Calculations on TmCuGe in P63mc (-2.4% uniaxial strain along [11-20]) with PBEsol yield a V/N of 18.2 Å^3/atom.
With PBEsol, we obtain for NbPt₃ in Pmmn, No. 59 (+1% (001) biaxial strain) a V/N of 15.5 Å^3/atom. Measurements on unstrained NbPt3 (P21/m) find a volume of 15.35 Å³/atom (diffraction).